Crystal, Space group, Case, measured, Functional, Result
Al2NiOs, P4/mmm, -, -, vdW-DF-C09, density of states within about 0.4 eV of the Fermi energy 0.290 states/eV per atom
strontium digallide, P6/mmm, -, -, PBEsol, θD^el 293.9 K
AlBN2, R3m, +0.8% isotropic strain within the (0001) plane, -, PBEsol, incompressibility 240 GPa
Ti2CN, P4/mmm, on the lattice of Zr2CN, "unstrained Ti2CN (alloy, Fm-3m): Young's modulus 430 GPa (sound velocity)", LDA, density of states within about 0.2 eV of the Fermi energy 0.420 states/eV per atom; average band velocity magnitude at EF 4.824 10⁵ m/s; Hill shear modulus 94.22 GPa; VRH-averaged elastic modulus E 205.7 GPa; elastic constant C11 244.0 GPa; elastic constant C12 -43.93 GPa